Calculated properties

compound, symmetry, case, experiment, theory, remark, result
CdV₂O₆ (cadmium metavanadate), C2/m, fixed ZnV₂O₆ cell, -, PBEsol+U+D3(BJ)-ATM, -, average electronic part of the relative permittivity 4.791; mean long-wavelength refractive index 2.189
Ti₂LaKO₆, Imm2, -, -, r2SCAN meta-GGA, -, average volume per atom 11.9 Å^3/atom
Al4N3P, P-43m, -, -, PET-MAD-S 1.6 (machine-learned potential), -, formation energy per atom -1.13 eV/atom
ordered Ga₀.₈₇₅Al₀.₁₂₅S, P3m1, -, -, HSE06+D3(BJ), -, average volume per atom 20.8 Å^3/atom
Sr8Co3Ru, Pm-3m, -, -, r2SCAN meta-GGA, doubtful; without LO-TO splitting, highest phonon wavenumber at q = 0 (without LO–TO splitting) 133 1/cm
Ru₇Co, Fm-3m, -, -, PET-OMat-S (machine-learned potential), -, wavenumber of the lowest-lying optical phonon at the Brillouin zone centre (negative if imaginary) 94.30 1/cm
La2TlO4F, C2/m, -, -, mTASK, -, direction-averaged hole mass m_h (harmonic mean) 1.509 m₀
rhombohedral BaTiO3, R3m, -, "highest zone-centre phonon = 522 cm⁻¹ (single crystal, Raman scattering)", PET-OMAD-S (machine-learned potential), without LO-TO splitting, highest phonon wavenumber at q = 0 (without LO–TO splitting) 511 1/cm
zinc-blende Si₀.₅Ge₀.₅, -, +1% axial strain along [110] at fixed cross-section, -, r2SCAN meta-GGA, -, average nearest-neighbour interatomic distance 2.404 angstrom; minimum distance from Si to its nearest neighbors 2.404 angstrom; distance from silicon to the furthest atom in its first coordination sphere 2.413 angstrom
BeSrSbH, P3m1, +3% axial strain along [0001] at fixed cross-section, -, DFT (PBEsol), -, ΔE vs. the undeformed cell 3.823 meV/atom; uniaxial stress σ (positive in tension) 2.229 GPa
Cu₅W, P-62m, -, -, DFT (PBEsol), -, "C33 335.4 GPa; C44 54.10 GPa; intraband plasma frequency ω_p (isotropic average) 3.067 eV; bare in-plane plasma frequency ω_p,ab 3.054 eV; orientationally averaged ρλ figure of merit 19.18 10⁻¹⁶ Ω m²; bulk resistivity × MFP, basal plane 21.27 10⁻¹⁶ Ω m²"
NbS₂ (niobium disulfide), R-3m, at a pressure of 0.5 GPa, -, GFN1-xTB (tight binding), -, wavenumber of the lowest-lying optical phonon at the Brillouin zone centre (negative if imaginary) 160.9 1/cm
SnSb₂S₂Te₂, R3m, +1.6% [1-100] uniaxial strain, -, r2SCAN+rVV10, -, ΔE vs. the undeformed cell 1.096 meV/atom; uniaxial stress σ (positive in tension) 0.645 GPa
ZnCuPdSr, R3m, -, -, r2SCAN+D3(BJ)-ATM, -, average volume per atom 21.1 Å^3/atom
Sn₂Ir₂LaCa, P4mm, -, -, optB88-vdW, -, average volume per atom 24.2 Å^3/atom
AgLiBeGeS₄, I-4, -, -, PET-MAD-S 1.6 (machine-learned potential), -, formation energy per atom -0.81 eV/atom